{"compound": "δ-NW", "method": "DFT (PBE)", "DOS near EF (about ±0.2 eV) [states/eV per atom]": 0.517, "average vF [10⁵ m/s]": 7.045}
{"compound": "Li2TaNbO6", "space_group": "R3", "system": "+2% uniaxial strain along [0001]", "method": "HSE06@PBE", "calculated energy gap [eV]": 5.42}
{"compound": "AlBGa2P4", "space_group": "Cm", "method": "LAK", "effective mass of electrons [m_e]": 0.43}
{"compound": "cubic FeSbV", "method": "DFT (PBEsol)", "formation energy [eV atom⁻¹]": -0.28}
{"compound": "Mo2NbS8Ti", "space_group": "P3m1", "method": "vdW-DF-C09", "calculated energy gap [eV]": 0.00}
{"compound": "FeMoO7Sr3", "space_group": "I4mm", "method": "PBE+U", "formation energy [eV atom⁻¹]": -2.66}
{"compound": "ReSe4W", "space_group": "P-6m2", "method": "optB88-vdW", "net magnetic moment μ [μ_B/atom]": 0.00}
{"compound": "alpha-Ti", "method": "DFT (PBE)", "mean atomic volume [Å^3/atom]": 17.4, "experiment": "volume = 17.66 Å³/atom (diffraction)"}
{"compound": "O4TaV", "space_group": "Cmmm", "method": "revPBE", "mean atomic volume [Å^3/atom]": 11.4}
{"compound": "Au4InSi", "space_group": "C2", "method": "DFT (PBEsol)", "formation energy [eV atom⁻¹]": -0.07}
{"compound": "Ge2HfSi2Ta3", "space_group": "Pm", "system": "pressure: 3 GPa", "method": "MACE-MPA-0 (machine-learned potential)", "mean atomic volume [Å^3/atom]": 16.0}
{"compound": "GeHf3O8", "space_group": "Cmmm", "method": "DFT (PBE)", "density [g/cc]": 8.519, "mean nearest-neighbor separation [angstrom]": 2.002, "lattice parameter a [angstrom]": 6.727, "b lattice parameter [angstrom]": 6.755, "c [angstrom]": 6.315, "average of the 6 shortest interatomic distances from the Hf site [angstrom]": 2.089}
{"compound": "SmLaSb2Te2", "space_group": "P4mm", "system": "+0.75% biaxial strain in the (100) plane", "method": "DFT (PBEsol)", "net magnetic moment μ [μ_B/atom]": 0.87}
{"compound": "AgGdPt2Zn2", "space_group": "Imm2", "system": "+2.4% isotropic strain within the (001) plane", "method": "PET-OMat-S (machine-learned potential)", "mean atomic volume [Å^3/atom]": 18.0}
{"compound": "Mn2Sb2Y", "space_group": "P-3m1", "method": "DFT (PBE)", "remark": "doubtful: it includes the strain energy of another functional's geometry", "formation energy [eV atom⁻¹]": -0.29}
{"compound": "AlTe", "system": "ultrathin sheet", "method": "DFT-LDA", "valence band maximum below the vacuum level [eV]": 5.01}
{"compound": "Al3Ir2Ti", "space_group": "P-3m1", "method": "MACE-MPA-0 (machine-learned potential)", "lowest zone-centre optic mode frequency (negative when imaginary) [cm⁻¹]": 44.44}
{"compound": "Sb2SrZn2", "space_group": "P-3m1", "method": "r2SCAN meta-GGA", "lattice parameter a [angstrom]": 4.513, "c [angstrom]": 7.741, "density [g/cc]": 5.618, "mean nearest-neighbor separation [angstrom]": 2.837, "experiment": "a = 4.503, c = 7.721 Å (polycrystal)"}
{"compound": "ordered Cd0.5Zn0.5Te", "space_group": "P-4m2", "method": "HSE06@PBE", "calculated Eg (direct) [eV]": 1.454}
{"compound": "LuO7ScSi2", "space_group": "C2", "method": "DFT (PBE)", "density [g/cc]": 4.748, "mean nearest-neighbor separation [angstrom]": 1.738, "lattice parameter a [angstrom]": 6.693, "b lattice parameter [angstrom]": 8.746, "c [angstrom]": 4.744, "lattice angle β of the conventional cell [deg]": 102.2}
{"compound": "Hf3Se4SnTe4", "system": "ultrathin sheet", "method": "DFT-LDA", "remark": "doubtful", "work function φ [eV]": 5.17}
{"compound": "Na4H3F", "space_group": "P4/mmm", "system": "+2.25% shear strain between [110] and [001]", "method": "DFT (PBEsol)", "strain energy per atom [meV/atom]": 0.415, "shearing stress (τ) [GPa]": 0.523}
{"compound": "BiCa2O6Sc", "space_group": "P4/mmm", "method": "DFT (PBE)", "mean atomic volume [Å^3/atom]": 14.2}
{"compound": "wurtzite AlP", "space_group": "P63mc", "method": "WC", "effective mass of electrons [m_e]": 0.32}
{"compound": "K2IrMoO6", "space_group": "P4/mmm", "method": "DFT (PBE)", "C13 [GPa]": 71.50, "C33 [GPa]": 381.3, "C44 [GPa]": 86.24, "largest atomic spin magnetic moment [μ_B]": 0.296, "Poisson's ratio from the Hill-averaged bulk and shear moduli": 0.259, "longitudinal sound velocity vl (polycrystalline) [km s⁻¹]": 6.978}
{"compound": "Ag2LaLi", "space_group": "P4/mmm", "method": "DFT (PBEsol)", "DOS near EF (about ±0.2 eV) [states/eV per atom]": 0.638, "average vF [10⁵ m/s]": 5.248, "arithmetic mean of the Voigt and Reuss shear moduli [GPa]": 18.04, "isotropic Young's modulus in the Voigt–Reuss–Hill (VRH) scheme [GPa]": 48.10, "C11 [GPa]": 88.21, "C12 [GPa]": 20.34}
{"compound": "Cs3AlO3", "space_group": "P21/c", "system": "+4.5% shear strain between [100] and [010]", "method": "PET-OMat-S (machine-learned potential)", "strain energy per atom [meV/atom]": 0.783, "shearing stress (τ) [GPa]": 0.176}
{"compound": "SbGaN2", "space_group": "R3m", "method": "DFT (PBEsol)", "remark": "doubtful: the gap is so narrow that the bands may be crossed or inverted", "calculated energy gap [eV]": 0.05}
{"compound": "CN2NbZr2", "space_group": "I4mm", "method": "DFT (PBE)", "density [g/cc]": 7.299, "mean nearest-neighbor separation [angstrom]": 2.246, "lattice parameter a [angstrom]": 3.231, "c [angstrom]": 13.74, "average of the 6 shortest interatomic distances from the Nb site [angstrom]": 2.277}
{"compound": "AuCoMnNi5", "space_group": "Pmmm", "method": "SevenNet-0 (machine-learned potential)", "remark": "without LO-TO splitting", "maximum zone-center phonon frequency (no LO-TO splitting) [cm⁻¹]": 247}
{"compound": "Tl3VSe4", "space_group": "I-43m", "method": "DFT (PBE)", "static dielectric constant ε0": 23.5}
{"compound": "CNV2", "space_group": "P-3m1", "system": "AFM stacking of FM (10-10) layers", "method": "DFT (PBE)", "DOS near EF (about ±0.4 eV) [states/eV per atom]": 0.735, "largest atomic spin magnetic moment [μ_B]": 0.000}